Within DFT (PBE), orthorhombic nickel monogermanide [Pnma] (ε_biax = +2% in the (010) plane) is found to have a mean atomic volume of 14 Å³/atom. In experiments on unstrained NiGe (Pnma), the volume is 13.40 Å³/atom (diffraction).